DFT results

According to PBE+D3(BJ), a nanosheet of orthorhombic ordered WS0.5Se1.5 in Pmn2_1, orthorhombic (layer number N = 1) (remark: doubtful) has an ionization potential of 5.3 eV.

According to DFT-PBEsol, the (11-20) face of trigonal ordered Hg0.5Zn0.5Se in P3m1, trigonal (8.3-Å-thick slab) has an ionization potential of 5.6 eV.

According to DFT-PBE, the (010) face of orthorhombic TaGaO4 in Pmc2_1, orthorhombic (5.0-Å-thick slab) has an ionization potential of 7.9 eV.

At the HSE06@PBE level, the (110) face of cubic CdTe (4.7-Å-thick slab) shows an ionization potential of 5.9 eV. In experiments on it, the ionisation energy is 5.8 eV ((110) face).

At the HSE06@PBE level, the (010) surface of LaYO3 in P21/m (5.6 Å film) shows an ionization potential of 4.9 eV.

At the PBE0@PBE level, the (110) surface of Na3Cl2Br in I4/mmm (11.4 Å film) shows an ionization potential of 7.8 eV.

At the DFT-PBEsol level, the (11-20) face of rhombohedral AlInO3 in R3m, rhombohedral (8.1-Å-thick slab) shows an ionization potential of 6.6 eV.

According to DFT-HSE06, a Te_Se^{×} center in a sheet of Ga4TeSeS2 (supercell of 32 atoms) (remark: doubtful) has an ionization potential of 6.0 eV.